Simulation summary

## La2Th3N4 in R-3m, #166
DFT-r2SCAN results
volume: 20.3 Å³ per atom

## MoS2: monolayer MoS2 with 2 O and 2 H added, and 2 S removed, structure db6fb6
PBEsol results
E − E_start: -1.69 eV

## ordered GaAlSe0.5S2.5 in Pc, #7, (010) face
band alignment in G0W0 (on r²SCAN's bands) results
E_vac − E_VBM at the G0W0 level: 7.17 eV
depth of the G0W0 conduction band minimum below the vacuum level at the most stable surface: 3.53 eV

## ⅓ CF3 + ⅓ H + ⅓ P on Si(111) at +0.5% strain
DFT-HSE06 results
depth of the valence band maximum below the vacuum level: 6.26 eV
electron affinity: 5.17 eV

## Th2SbN2 in I4/mmm, #139
r²SCAN+rVV10 results
volume: 22.5 Å³ per atom
lab value: volume = 22.25 Å³/atom (diffraction)

## double perovskite Cs2NaHoCl6
r²SCAN+rVV10 results
calculated density: 3.71 g/cm3
E_hull (compound itself excluded from the hull): -31 meV atom⁻¹

## indium monochloride in Cmcm, #63
r²SCAN+rVV10 results
ΔHf: -1.00 eV/atom
lab value: InCl (P213): formation enthalpy = -186.2 kJ/mol (298.15 K)

## La2Pt in Pnma, no spin
DFT-r2SCAN results
calculated density: 7.45 g/cm3
cohesion energy: 5.33 eV/atom
D(EF): 1.151 per eV per atom

## ε-Au3In, (021) face
r²SCAN+rVV10 results
E_surf: 0.92 J/m^2

## HgSb2F12 in R-3, #148
r²SCAN+rVV10 results
net spin moment: 0.00 Bohr magnetons per atom

## Na-doped SnS (10^20.37 cm⁻³) grown at 670 °C with an anion share of 1
r²SCAN results
log₁₀ of the free-hole density nh in cm⁻³: 20.49
EA − EV: 0.00141 eV
log10(compensating charge concentration [cm^-3]): 16.04
μ − μ_sat: -0.151 eV

## TlLaO2 in R-3m, #166
DFT-r2SCAN results
volume: 19.3 Å³ per atom